formula; space group; case; method; remark; result; experiment
cubic CaGeO3 perovskite; -; -; rigid-ion Morse (force field); -; average volume per atom 11 Å³/atom; CaGeO3 (Pnma): volume = 10.32 Å³/atom (diffraction)
HgGaBr4; P-1; -; HSE06+D3(BJ); without LO-TO splitting; highest Γ-point phonon frequency 301 cm⁻¹; -
K2Na2SiCN4; Cm; -; PBEsol; -; highest Gamma-point phonon wavenumber of the calculated cell 1954 cm⁻¹; -
GaAl5P3Sb3; Pmm2; -; r2SCAN; -; ΔEf -0.4 eV per atom; -
Mg4Se3O5; R3, rhombohedral; -; LDA; -; effective mass of electrons 1.12 m_e; -
Mg2LaPt2; I4/mmm, tetragonal; -; PBEsol; -; bulk modulus B 92 GPa; -
D022 TaNi3; I4/mmm; -2.4% biaxial strain in the (100) plane; EAM (force field); without LO-TO splitting; highest Γ-point phonon frequency 308 cm⁻¹; -
LaScCu2O2Te2; P4mm, tetragonal; -; PBEsol; doubtful: the cell is unstable against strain in DFT; "elastic stiffness constant C11 157.1 GPa; elastic stiffness constant C12 47.76 GPa; elastic stiffness constant C13 56.39 GPa; elastic stiffness constant C33 103.0 GPa; elastic stiffness constant C44 -8.22 GPa"; -
BeTe; P-3m1, trigonal; -; GW (G0W0 from PBE); -; computed E_gap 2.8 eV; BeTe (zinc blende, F-43m): band gap = 2.8 eV (300 K, indirect, optical reflection)
Ga4Al3P3Sb4; R3m; -; HSE06; -; computed smallest direct gap 0.188 eV; -
Ge2MnSe4; R-3m, rhombohedral; -; rVV10; without LO-TO splitting; highest Γ-point phonon frequency 248 cm⁻¹; -
Au5In; C2/m, monoclinic; -; WC; doubtful: it includes the strain energy of another functional's geometry; ΔEf -0.1 eV per atom; -
Eu10MgCd; I4/mmm; -; PBEsol; -; "ρ 6.562 g cm⁻³; mean nearest-neighbour (NN) spacing 3.544 Å; lattice parameter a 5.394 Å; c-axis length 28.81 Å; average distance from the Eu site to its first coordination shell 3.729 Å"; -
BaSrPdGa; R3m, rhombohedral; at 2 GPa; PET-MAD-S 1.6 (machine-learned potential); -; lowest ω_opt(Γ) (< 0 if imaginary) 59.21 cm⁻¹; -
LaPO4; I41/a, tetragonal; -; SevenNet-l3i5 (machine-learned potential); -; average volume per atom 13 Å³/atom; LaPO4 (P21/c): volume = 12.79 Å³/atom (diffraction)
MoNiCuAl; F-43m, cubic; on the lattice of TiNiCuAl; PBEsol; -; total magnetic moment per atom 0.2 μB per atom; -
Zr2AuAl2; P4/mbm, tetragonal; -; EAM (force field); without LO-TO splitting; highest Γ-point phonon frequency 314 cm⁻¹; -
As2Sb2S3; R-3m, rhombohedral; -; r2SCAN+D3(BJ); doubtful: it relaxed to a cell whose proportions differ from the given one's by over 8%; D(E) averaged from about 0.2 eV below to about 0.2 eV above EF 0.128 states/eV per atom; -
Ga4NAs2P; I-42m; -; mBJ; -; computed smallest direct gap 1.076 eV; -
HfZr2O6; P-31m; -; PBEsol; -; total (electronic + ionic) dielectric constant 37; -
SrCdC2N4; Cmcm, orthorhombic; -; SevenNet-0 (machine-learned potential); -; ΔEf -0.4 eV per atom; -
Zn6Se5O; P31m, trigonal; -; PET-MAD-S 1.6+D3(BJ) (machine-learned potential); -; "transverse acoustic velocity vT in polycrystalline form 2.350 km s⁻¹; Debye temperature (elastic) 287.9 K"; -
Sn3GeO8; P-4m2, tetragonal; -2% biaxial strain in the (110) plane; r2SCAN; -; computed E_gap 1.9 eV; -
LaSc4P4As; Imm2, orthorhombic; -; r2SCAN; -; Sc–neighbour distance averaged over the 6 closest atoms 2.737 Å; -